Relaxed structures from a DFT study of Cu on B's site in BN (P63/mmc)

They can include metastable forms and reference structures, such as a clean host or a free molecule. Learned potentials proposed many of the starting structures, and made any amorphous part.

A periodic cell (B47CuN48, charge +2, net moment 4 μB), relaxed in HSE06 with forces of up to 0.17 eV/Å left:
96
Lattice="3.7508 -6.4965 6.5286 -7.5016 0 6.5286 -5.001 -8.662 0" pbc="T T T"
B -2.497 -2.89 1.549
N -2.51 -1.453 1.533
B -3.732 -9.442 1.623
N -2.499 -5.778 1.616
B -1.24 -5.051 1.586
B -3.731 -5.02 1.624
N -3.748 -3.592 1.561
N -1.25 -3.612 1.564
B 0.003 -2.9 1.569
N 0.001 -1.452 1.574
B -1.263 -0.758 1.569
N -6.358 -7.997 1.712
B -2.446 -7.213 1.65
N -3.646 -8.009 1.813
N -5.01 -5.625 1.797
Cu -5.037 -7.227 2.748
N -5 -7.218 4.817
B -3.75 -12.272 4.894
N -2.498 -11.551 4.903
N -5.001 -11.549 4.9
B -7.507 -10.109 4.917
B -5.001 -10.113 4.926
B -2.493 -10.111 4.909
N -8.753 -9.384 4.904
N -6.252 -9.386 4.934
N -3.748 -9.388 4.928
N -1.248 -9.385 4.888
B -6.277 -7.957 4.931
B -3.723 -7.957 4.922
B -8.76 -7.943 4.91
B -1.24 -7.943 4.894
N -7.504 -7.218 4.926
N -2.496 -7.218 4.916
N 0.002 -7.218 4.874
B -7.507 -5.77 4.922
B -2.495 -5.77 4.92
B 0.001 -5.775 4.881
B -5.001 -5.742 4.93
N -1.25 -5.052 4.892
N 1.25 -5.052 4.884
N -6.253 -5.049 4.935
N -3.749 -5.05 4.936
B -6.253 -3.6 4.908
B -3.752 -3.602 4.918
B -1.25 -3.608 4.901
N -5.001 -2.885 4.901
N -2.501 -2.886 4.906
B -5.003 -1.443 4.893
B -3.801 -13.705 8.109
N -6.257 -12.269 8.121
N -3.76 -12.266 8.107
B -7.506 -11.553 8.136
B -5.015 -11.541 8.108
B -2.533 -11.508 8.136
N -9.989 -10.128 8.127
N -7.5 -10.108 8.139
N -5.005 -10.102 8.122
N -2.513 -10.077 8.098
B -8.737 -9.392 8.141
B -6.251 -9.382 8.135
B -3.767 -9.365 8.114
B -1.254 -9.37 8.097
N -8.726 -7.945 8.138
N -6.243 -7.941 8.135
N -3.757 -7.93 8.12
N -1.254 -7.933 8.097
B -7.48 -7.218 8.138
B -5.001 -7.21 8.146
B -2.509 -7.211 8.119
B -0.012 -7.215 8.081
N -7.504 -5.777 8.132
N -5.01 -5.771 8.147
N -2.512 -5.775 8.133
N -0.029 -5.773 8.083
B -6.254 -5.053 8.139
B -3.758 -5.056 8.146
B -1.274 -5.048 8.112
N -6.253 -3.612 8.127
N -3.749 -3.617 8.143
B -4.993 -2.911 8.133
B -7.504 -14.436 11.422
N -8.752 -13.715 11.435
N -6.252 -13.715 11.432
B -8.751 -12.273 11.425
B -6.251 -12.271 11.42
N -7.5 -11.55 11.417
N -5 -11.549 11.424
B -7.498 -10.107 11.406
B -5 -10.104 11.408
N -6.25 -9.384 11.396
N -3.751 -9.382 11.412
B -6.249 -7.939 11.396
B -3.753 -7.939 11.405
N -5 -7.217 11.403
N -2.501 -7.217 11.418
B -5.002 -5.775 11.414

A periodic cell (B47CuN48, charge +2), relaxed in DD-RSH-CAM with forces of up to 0.16 eV/Å left:
96
Lattice="3.7508 -6.4965 6.5286 -7.5016 0 6.5286 -5.001 -8.662 0" pbc="T T T"
N -2.496 -5.778 1.549
N -1.246 -3.613 1.542
B -2.489 -2.893 1.542
B 0.007 -2.907 1.529
N -2.51 -1.455 1.516
N 0.005 -1.452 1.499
B -1.262 -0.783 1.494
B -3.723 -9.453 1.57
B -2.437 -7.208 1.612
B -1.234 -5.052 1.553
B -3.71 -5.013 1.574
N -3.743 -3.592 1.562
N -6.374 -8.004 1.702
N -3.627 -8.025 1.842
N -5.015 -5.608 1.787
Cu -5.087 -7.288 2.872
B -3.749 -12.272 4.896
N -2.498 -11.55 4.908
N -5 -11.548 4.905
B -7.509 -10.109 4.926
B -2.49 -10.111 4.924
N -8.752 -9.383 4.905
N -1.247 -9.385 4.903
B -8.761 -7.943 4.919
B -1.24 -7.943 4.915
N -4.996 -7.215 4.904
N 0.002 -7.219 4.886
B -7.507 -5.768 4.942
B -2.493 -5.769 4.945
B 0.001 -5.775 4.887
N -1.25 -5.051 4.9
N 1.25 -5.052 4.892
B -6.253 -3.598 4.912
B -3.751 -3.599 4.922
B -1.251 -3.607 4.902
N -5.001 -2.884 4.9
N -2.501 -2.885 4.904
B -5.004 -1.441 4.891
B -4.999 -10.113 4.951
N -6.252 -9.384 4.959
N -3.747 -9.386 4.961
B -6.279 -7.956 5.003
B -3.717 -7.957 4.991
N -7.502 -7.218 4.95
N -2.495 -7.217 4.955
B -4.999 -5.736 4.987
N -6.251 -5.048 4.952
N -3.748 -5.047 4.957
B -3.825 -13.691 8.031
N -3.764 -12.262 8.023
N -6.257 -12.268 8.111
B -7.504 -11.55 8.135
B -5.022 -11.535 8.075
B -2.553 -11.493 8.072
N -9.984 -10.131 8.107
N -7.499 -10.107 8.138
N -5.007 -10.099 8.117
N -2.518 -10.073 8.097
B -8.734 -9.394 8.133
B -6.252 -9.38 8.14
B -3.773 -9.358 8.121
B -1.253 -9.369 8.101
N -8.727 -7.943 8.129
N -6.242 -7.939 8.142
N -3.759 -7.926 8.135
N -1.255 -7.936 8.106
B -7.477 -7.215 8.137
B -2.509 -7.211 8.131
B -0.015 -7.221 8.073
N -7.5 -5.778 8.122
N -5.01 -5.768 8.149
N -2.511 -5.774 8.141
N -0.03 -5.773 8.066
B -6.254 -5.05 8.133
B -3.757 -5.056 8.15
B -1.279 -5.044 8.11
N -6.247 -3.61 8.109
N -3.744 -3.618 8.145
B -4.987 -2.914 8.121
B -5.003 -7.205 8.155
B -7.503 -14.437 11.415
N -8.752 -13.715 11.436
N -6.252 -13.715 11.432
B -8.749 -12.273 11.42
B -6.251 -12.271 11.421
N -7.499 -11.55 11.423
N -4.999 -11.55 11.425
B -7.497 -10.107 11.412
B -5 -10.104 11.408
N -6.249 -9.384 11.401
N -3.75 -9.382 11.41
B -6.249 -7.941 11.401
B -3.752 -7.939 11.404
N -5 -7.217 11.412
N -2.501 -7.217 11.419
B -5.002 -5.775 11.409
